DFT results

Within r²SCANh, triclinic Ag15GaAl16Se24S8 (space group P1) (no spin) is found to have a computed band gap of 1.91 eV.
rhombohedral K2ScSb3Se4 (space group R-3m) was studied in r²SCAN+rVV10, where its computed band gap equals 0.75 eV.
tetragonal RaCuO2 (space group P42/mmc) was studied in r²SCAN+U, where its computed band gap equals 0.57 eV.
Within HSE06, triclinic RbTmZrSe4 (space group P-1) (remark: 4f levels left out) is found to have a computed band gap of 1.99 eV.
Within DD-r²SCANH with spin-orbit coupling, tetragonal AlSiAsO6 (space group P42nm) is found to have a computed band gap of 6.27 eV.
Within HSE06, (NH4)3KSn4F12 (space group P1) is found to have a computed band gap of 4.78 eV.
triclinic Ce2Y15Ta5Tc2O42 (space group P1) was studied in HSE06, where its computed band gap equals 0.00 eV.
Within G0W0 with spin-orbit coupling, CsWNSe2 (space group Pbcm) is found to have a computed band gap of 2.17 eV.
trigonal Na2Sn(PO4)2 (space group P-3) was studied in HSE06, where its computed band gap equals 5.82 eV.
ZnScAlO4 (space group R3m) was studied in HSE06, where its computed band gap equals 5.10 eV.
γ-MnSe was studied in HSE06, where its computed band gap equals 3.32 eV. In experiments on MnSe (P63mc), the band gap is 3.5 eV (nanostructure, optical gap).
trigonal TeSe (space group P3121) was studied in r²SCAN+rVV10, where its computed band gap equals 0.64 eV. When Se0.5Te0.5 (alloy, P3121) is measured, the optical gap is 0.75 eV (approximate, nominal composition, optical absorption).
TiV2MoO10 (space group P4/n) was studied in r²SCAN+rVV10, where its computed band gap equals 1.57 eV.
tetragonal Lu2UZrO8 (space group I-4) was studied in HSE06, where its computed band gap equals 3.69 eV.
triclinic Cs7CaTe5F23 (space group P-1) was studied in HSE06, where its computed band gap equals 2.84 eV.
Ag2GaO4 (space group I41/amd) was studied in r2SCAN, where its computed band gap equals 0.00 eV.
Within HSE06, orthorhombic Cd3SiO4F2 (space group Cmc21) is found to have a computed band gap of 2.91 eV.
triclinic Cr2Sn3O8(P2O7)2 (space group P-1) was studied in HSE06, where its computed band gap equals 3.83 eV.
Within HSE06, monoclinic La2Gd4O9 (space group C2/m) is found to have a computed band gap of 4.94 eV.
Within HSE06, monoclinic Li8Sr3Ca3Si4N12 (space group P2) is found to have a computed band gap of 3.44 eV.
Rb2ZnSiH6 (space group P63mc) was studied in DD-RSH-CAM with spin-orbit coupling, where its computed band gap equals 6.04 eV.
trigonal Ba2MgH6 (space group P-3m1) was studied in HSE06, where its computed band gap equals 3.89 eV.
orthorhombic TlSrVO4 (space group P212121) was studied in HSE06, where its computed band gap equals 4.31 eV.
Within r2SCAN, CaNi4Sb2 (space group I4/mcm) is found to have a computed band gap of 0.00 eV.